Computed values

Ba$_2$Cd$_2$Sb$_2$O (No. 139), on the lattice of Ba2Sr2Sb2O; DFT (r2SCAN); DOS within ~0.2 eV of E$_F$ 0.271 states/eV per atom
Fe$_7$Co (No. 166); DFT (r2SCAN); V/N 11.6 Å3/atom
ZrPt$_2$Ga (No. 131); DFT (PBEsol); elastic constant C$_{33}$ 365.7 GPa; elastic constant C$_{44}$ 48.77 GPa; VRH Poisson's ratio 0.374; isotropic aggregate V$_P$ 4.299 km s⁻¹; transverse acoustic velocity v$_T$ in polycrystalline form 1.928 km s⁻¹; Debye characteristic temperature from elastic data 254.9 K
Cr$_3$S$_4$ (No. 148), at 2 GPa; mBEEF; V/N 15.8 Å3/atom; vs observed: Cr3S4 (C2/m) at ambient pressure: volume 15.71 Å³/atom (diffraction)
Ni$_3$AuSn$_2$ (No. 194), -0.75% biaxial strain in the (0001) plane; MACE-MPA-0 (machine-learned potential); V/N 16.8 Å3/atom
Ti$_6$RhPd (No. 200); rev-vdW-DF2 (remark: doubtful: the average over energy may be far from the value at the Fermi level itself, and can even change the other way); DOS within ~0.2 eV of E$_F$ 1.458 states/eV per atom
WPdNi$_2$Ge$_2$ (No. 99), +1.12% shear strain between [110] and [001]; hybrid DFT (HSE06); DOS within ~0.2 eV of E$_F$ 0.443 states/eV per atom; elastic strain energy 0.320 meV atom⁻¹; tangential stress 0.688 GPa
CaSbO$_3$ (No. 148); SevenNet-l3i5+D3(BJ) (machine-learned potential); V/N 13.7 Å3/atom
Ga$_7$AlTeSe$_7$ (No. 156), at 4 GPa; HSE06+D3; calculated lowest direct bandgap 1.688 eV
AgCu (No. 123), -0.75% uniaxial strain along [110]; DFT (r2SCAN); lattice parameter a 2.769 Å; c 3.763 Å; density 9.869 g cm⁻³; mean nearest-neighbour (NN) spacing 2.707 Å; minimum first-shell distance around Ag 2.707 Å; distance from Ag to its farthest first-shell neighbor 2.769 Å; vs observed: unstrained AgCu (amorphous): density 9.75 g/cm³ (metallic glass)
Ca$_2$HfNb$_3$Ir$_4$ (No. 21); DFT (r2SCAN); V/N 20.9 Å3/atom
Mg4Au3Sb (I4/mmm); hybrid DFT (HSE06); DOS within ~0.2 eV of E$_F$ 0.213 states/eV per atom; VRH shear modulus G 27.92 GPa; VRH Young's modulus 74.07 GPa; elastic constant C$_{11}$ 113.3 GPa; elastic constant C$_{12}$ 45.58 GPa; elastic constant C$_{13}$ 55.45 GPa